With PBE+D3(BJ), we obtain for As₂Te₂Se (R3m) a V/N of 25.2 Å³ per atom.

Calculations on RbZn₂Al₂ (I4/mmm) with PBEsol yield a V/N of 22.5 Å³ per atom.

Calculations on TaTiAl₂ (I4/mmm) with PBE yield a V/N of 16.4 Å³ per atom.

Calculations on rock-salt sodium chloride with PBEsol yield a V/N of 22.1 Å³ per atom. Measurements on NaCl (Fm-3m) find a volume of 21.99 Å³/atom (293 K, diffraction).

With PBE, we obtain for cubic LAO (biaxially strained by +1.6% in the (001) plane) a V/N of 11.3 Å³ per atom. When unstrained LaAlO3 (Pm-3m) is measured, the volume is 11.08 Å³/atom (diffraction).

Calculations on ordered PbSe₀.₅Te₀.₅ (Pmc2₁) (biaxially strained by +1.5% in the (100) plane) with PBEsol yield a V/N of 31.9 Å³ per atom.

With PBE+U, we obtain for Ba3FeTa2O9 (C2/m) a V/N of 14.2 Å³ per atom.

With SevenNet-l3i5 (machine-learned potential), we obtain for In₂Ga₂As₃Sb (Cm) a V/N of 28.1 Å³ per atom.

With PBE, we obtain for SnHfO2S (P4/mmm) (at 6 GPa) a V/N of 16.8 Å³ per atom.

Calculations on La₂Y₂N₃F₃ (Pm) ([001] axis strained uniaxially by +1.6%) with PBE yield a V/N of 17.4 Å³ per atom.

Calculations on La3Rh2 (R-3) with r2SCAN yield a V/N of 26.5 Å³ per atom.

Calculations on willemite-II Si3N4 (I-43d) (+3% uniaxial strain along [001]) with PBE yield a V/N of 9.8 Å³ per atom. Experiment gives unstrained Si3N4 (P63/m) a volume of 10.40 Å³/atom (295 K, diffraction).

With PBEsol, we obtain for ordered Hg₀.₅Zn₀.₅S (P3m1) (under an applied pressure of 1 GPa) a V/N of 21.9 Å³ per atom.

With PBEsol, we obtain for TaSiC2 (P3m1) (-2.4% biaxial strain in the (0001) plane) a V/N of 11.7 Å³ per atom.

With r2SCAN, we obtain for ordered Si₀.₅Ge₂.₅N₄ (Cc) a V/N of 12.0 Å³ per atom.

Calculations on ordered Sn₁.₅Si₃.₅C (P3m1) (under an applied pressure of 6 GPa) with PBEsol yield a V/N of 19.5 Å³ per atom.

With GFN1-xTB (tight binding), we obtain for wurtzite GaN (P63mc) (-1% uniaxial strain along [11-20]) a V/N of 12.9 Å³ per atom. When unstrained GaN (P63mc) is measured, the volume is 11.52 Å³/atom (diffraction).

With PBEsol, we obtain for NiAgCu₄ (Pm) a V/N of 12.1 Å³ per atom.

With PET-OMAD-S (machine-learned potential), we obtain for ordered ZnTe₀.₇₅S₀.₂₅ (P4̄3m) (biaxially strained by -2.4% in the (001) plane) a V/N of 25.1 Å³ per atom.

Calculations on MoReTe₄ (Cm) ([010] axis strained uniaxially by -0.5%) with PBE+D3(BJ) yield a V/N of 24.5 Å³ per atom.

With PBE, we obtain for copper(I) fluoride (P6₃/mmc) a V/N of 14.8 Å³ per atom.

Calculations on WZrS₃Te (P6̄m2) with PBE+D3(BJ) yield a V/N of 20.4 Å³ per atom.

Calculations on anatase-type zirconium dioxide with PET-OMAD-S (machine-learned potential) yield a V/N of 14.2 Å³ per atom. Experimentally, ZrO2 (P21/c) has a volume of 11.73 Å³/atom (298 K, diffraction).

With r2SCAN, we obtain for HfO2 (Pca21) a V/N of 11.0 Å³ per atom. In the lab, HfO2 (P21/c) shows a volume of 11.53 Å³/atom (diffraction).